Computed values

olivine-type SnMg₂Se₄ was studied in r2SCAN+rVV10, where its volumetric mass density equals 4.59 g cm⁻³, its signed distance to the hull of all other phases (positive above) equals 11 meV atom⁻¹ and its cohesive energy equals 3.58 eV/atom. Within r2SCAN meta-GGA, AgSrTeF (space group No. 129) is found to have a volumetric mass density of 6.24 g cm⁻³, a signed distance to the hull of all other phases (positive above) of -16 meV atom⁻¹ and a cohesive energy of 4.11 eV/atom. Within r2SCAN+rVV10, Ag3NbTe4 (space group P-43m) is found to have a volumetric mass density of 6.05 g cm⁻³, a signed distance to the hull of all other phases (positive above) of 9 meV atom⁻¹ and a cohesive energy of 3.54 eV/atom. Within r2SCAN meta-GGA, calcite-type VBO3 (space group R-3c) is found to have a volumetric mass density of 4.07 g cm⁻³, a signed distance to the hull of all other phases (positive above) of -16 meV atom⁻¹ and a cohesive energy of 6.49 eV/atom. ZrSnTe4 (space group P2/m) was studied in r2SCAN meta-GGA, where its volumetric mass density equals 5.86 g cm⁻³, its signed distance to the hull of all other phases (positive above) equals 80 meV atom⁻¹, its cohesive energy equals 3.56 eV/atom and its density of states at the Fermi energy equals 0.35 per eV per atom. Within r2SCAN meta-GGA, ZnRu₃Zr₈ (space group No. 89) is found to have a volumetric mass density of 7.52 g cm⁻³, a signed distance to the hull of all other phases (positive above) of 90 meV atom⁻¹, a cohesive energy of 5.81 eV/atom and a density of states at the Fermi energy of 0.99 per eV per atom. WCs₂Br₆ (space group No. 139) was studied in r2SCAN meta-GGA, where its volumetric mass density equals 4.81 g cm⁻³, its signed distance to the hull of all other phases (positive above) equals -59 meV atom⁻¹ and its cohesive energy equals 3.24 eV/atom. Ga₈MgCa₄O₁₇ (space group No. 1) (spin-restricted) was studied in r2SCAN+U, where its volumetric mass density equals 4.92 g cm⁻³. Experimentally, AlP (F-43m) has a density of 2.42 g/cm³ and a cohesive energy of 4.31 eV per atom (with the zero-point energy taken out). B3 AlP was studied in r2SCAN meta-GGA, where its volumetric mass density equals 2.34 g cm⁻³, its signed distance to the hull of all other phases (positive above) equals -587 meV atom⁻¹ and its cohesive energy equals 4.23 eV/atom. Within r2SCAN meta-GGA, Hf2Mn3Ni (space group R-3m) is found to have a volumetric mass density of 10.39 g cm⁻³, a signed distance to the hull of all other phases (positive above) of 13 meV atom⁻¹, a cohesive energy of 4.77 eV/atom and a density of states at the Fermi energy of 0.66 per eV per atom. When K2GeSe3 (P-1) is measured, the density is 3.48 g/cm³ (triclinic, directly measured density). K2GeSe3 (space group P-1) was studied in r2SCAN meta-GGA, where its volumetric mass density equals 3.37 g cm⁻³, its signed distance to the hull of all other phases (positive above) equals -14 meV atom⁻¹ and its cohesive energy equals 3.21 eV/atom. Ba₃Nb₂O₁₈P₄ (space group No. 2) was studied in r2SCAN+rVV10, where its volumetric mass density equals 4.18 g cm⁻³, its signed distance to the hull of all other phases (positive above) equals 5 meV atom⁻¹ and its cohesive energy equals 6.13 eV/atom. Pb₂TeS (space group No. 166) was studied in r2SCAN+rVV10, where its volumetric mass density equals 7.93 g cm⁻³, its signed distance to the hull of all other phases (positive above) equals 22 meV atom⁻¹ and its cohesive energy equals 3.48 eV/atom. Within r2SCAN meta-GGA, CaLiBO₃ (space group No. 61) is found to have a volumetric mass density of 2.85 g cm⁻³, a signed distance to the hull of all other phases (positive above) of -4 meV atom⁻¹ and a cohesive energy of 5.94 eV/atom. Within r2SCAN+U+rVV10, Mn₂CuO₅ (space group No. 15) is found to have a volumetric mass density of 5.50 g cm⁻³ and a signed distance to the hull of all other phases (positive above) of 83 meV atom⁻¹. AcNaS₂ (space group No. 166) was studied in r2SCAN+rVV10, where its volumetric mass density equals 4.84 g cm⁻³, its signed distance to the hull of all other phases (positive above) equals 6 meV atom⁻¹ and its cohesive energy equals 4.89 eV/atom.